First-principles data

AlGa₂P₃ (space group I-4m2, No. 119), biaxially strained by -0.8% in the (001) plane | DFT-PBE (remark: without LO-TO splitting) | highest zone-center phonon 441 cm⁻¹
potassium magnesium hydride (space group Pm-3m, No. 221), biaxially strained by -0.75% in the (001) plane | DFT-PBEsol | density 1.784 g/cm³ | mean distance to the nearest neighbour 2.137 Å | shortest distance from H to its first shell of neighbours 1.970 Å | longest distance from H to its first shell of neighbours 1.992 Å | strain normal to the (001) plane 0.386 %
MoN₂Nb (space group P-3m1, No. 164), P-3m1 ordering, 62% unlike pairs | DFT-PBE | formation energy -0.73 eV per atom
A15 niobium-three-tin (space group Pm-3n, No. 223) | DFT-PBEsol | density 9.093 g/cm³ | mean distance to the nearest neighbour 2.705 Å | lattice constant a 5.256 Å | mean distance from the Sn site to its 12 nearest neighbours 2.938 Å; vs experimental value: density = 8.92 g/cm³ (Cr3Si type, from X-ray cell, X-ray density), a = 5.295 Å (A15, single crystal, as-grown)
L12 PdAu3 (space group Pm-3m) | DFT-PBEsol | density of states within about 0.2 eV of the Fermi level 0.351 states/eV per atom | mean Fermi velocity 9.076 10⁵ m/s
Al₃As₆Ga₂In (space group Cm, No. 8), biaxially strained by -1.5% in the (001) plane | revPBE+D3(BJ) | calculated band gap 0.76 eV
In₂MgO₆Sn (space group P-6m2, No. 187) | MACE-MPA-0 (machine-learned potential) (remark: without LO-TO splitting) | highest zone-center phonon 618 cm⁻¹
LiMgSn (space group F-43m, No. 216) | PBE+D3(BJ) | elastic constant C44 26.18 GPa | Poisson's ratio (Hill average) 0.259 | longitudinal speed of sound in a polycrystal 4.090 km/s | transverse speed of sound in a polycrystal 2.334 km/s | elastic Debye temperature 277.4 K
beta-quartz silicon(IV) oxide, -1.5% uniaxial deformation along [1-100] | HSE06@PBE | calculated band gap 7.44 eV; vs experimental value: unstrained SiO2 (phase not stated): band gap = 9.2 eV
S₄SiTi (space group P2, No. 3) | DFT-r2SCAN | electron effective mass 1.04 electron masses
Li2LaSn (space group Fm-3m) | DFT-PBE | bulk modulus 44 GPa
Cd₂S₃Zn (space group I-4m2, No. 119), +1% uniaxial deformation along [100] | SCAN | calculated smallest direct gap 1.648 eV
Al₃CuIn₂O₈ (space group Cm, No. 8), biaxially strained by +0.8% in the (001) plane | DFT-PBE | magnetic moment 0.01 μB per atom
manganese monotelluride (space group Fm-3m, No. 225) | SCAN (remark: not the ground state) | density of states within about 0.2 eV of the Fermi level 0.415 states/eV per atom | mean Fermi velocity 7.053 10⁵ m/s | spin polarisation near the Fermi level 2.02 % | largest spin moment on one atom 4.329 μB; vs experimental value: MnTe (P63/mmc): ordered moment = 4.62 μB (for Mn, at 2 K, by neutron diffraction, on a single crystal)
strontium cerium oxide (space group P3m1, No. 156), biaxially strained by -2% in the (0001) plane | PBEsol+U (remark: doubtful) | electron effective mass 6.44 electron masses
Al₂O₅Zr (space group Cmcm, No. 63) | DFT-r2SCAN | volume 11.1 Å³ per atom
SnS2 (space group Fd-3m) | DFT-PBE (remark: without LO-TO splitting) | highest zone-center phonon 305 cm⁻¹; vs experimental value: SnS2 (P-3m1): highest zone-centre phonon = 339 cm⁻¹ (single crystal, room-temperature far-infrared reflectivity)
Si₂TiV (space group Cmmm, No. 65) | PW91 (remark: doubtful: it includes the strain energy of another functional's geometry) | formation energy -0.37 eV per atom
cubic perovskite RbMgF3 (space group Pm-3m) | LDA+U | lowest optical phonon at the zone centre (negative if imaginary) 159.3 cm⁻¹ | mean electronic relative permittivity 2.276 | long-wavelength refractive index (mean over directions) 1.509 | birefringence (extraordinary less ordinary index) 0.000
BiCd₂ (space group P6₃/mmc, No. 194), at a pressure of 6 GPa | DFT-PBE (remark: doubtful) | density of states within about 0.2 eV of the Fermi level 0.445 states/eV per atom
BaIn₄Si₃ (space group P4/mmm, No. 123), +0.8% uniaxial deformation along [100] | revPBE | volume 27.2 Å³ per atom
HfO₈SiZr₂ (space group Cmmm, No. 65), fixed Zr₂TiSiO₈ cell | optB88-vdW | hole mass (harmonic mean over directions) 2.087 m_e
AgGeLi₂ (space group R-3m, No. 166), at a pressure of 3 GPa | DFT-PBE | change in volume -5.053 %
AgCoV (space group Imm2, No. 44) | DFT-PBE (remark: doubtful) | lattice constant a 2.966 Å | lattice constant b 3.117 Å | lattice constant c 9.050 Å | density 8.641 g/cm³ | mean distance to the nearest neighbour 2.504 Å | shortest distance from Co to its first shell of neighbours 2.381 Å
Li₂NbO₆Ta (space group R3, No. 146), biaxially strained by -1% in the (0001) plane | DFT-PBE | strain normal to the (0001) plane 0.591 %
cubic strontium manganese trioxide | LAK (remark: not the ground state; doubtful: it includes the strain energy of another functional's geometry) | energy relative to the C2221 structure 43.32 meV/atom
ordered GaP₀.₂Sb₀.₈ (space group R3m, No. 160) | PET-OMAD-S (machine-learned potential) | bulk modulus 52 GPa
cubic dititanium carbide | DFT-PBEsol | density of states within about 0.4 eV of the Fermi level 0.524 states/eV per atom
2H-tungsten(IV) selenide (space group P6₃/mmc, No. 194), -3% uniaxial deformation along [0001] | PBE+D3(BJ) | lattice constant a 3.288 Å | lattice constant c 12.41 Å | density 9.773 g/cm³ | mean distance to the nearest neighbour 2.533 Å | shortest distance from W to its first shell of neighbours 2.533 Å | longest distance from W to its first shell of neighbours 2.533 Å; vs experimental value: unstrained WSe2 (2H hexagonal, P63/mmc): a = 3.282, c = 12.96 Å (quoted from earlier work); unstrained WSe2 (hexagonal, P63/mmc): density = 9.2 g/cm³ (298 K)
PdNiAs (space group P-62m), +3.6% uniaxial strain along [11-20] | AM05 | calculated band gap 0.00 eV
hexagonal dilithium peroxide (space group P6₃/mmc, No. 194), +1% uniaxial deformation along [11-20] | DFT-PBEsol | calculated smallest direct gap 2.129 eV; vs experimental value: unstrained LiO (P63/mmc): optical gap = 3.0 eV (powder, 295 K, UV/Vis diffuse reflectance)
CdMg₅O₆ (space group C2/m, No. 12) | DFT-PBE (remark: doubtful) | hole mass (harmonic mean over directions) 2.982 m_e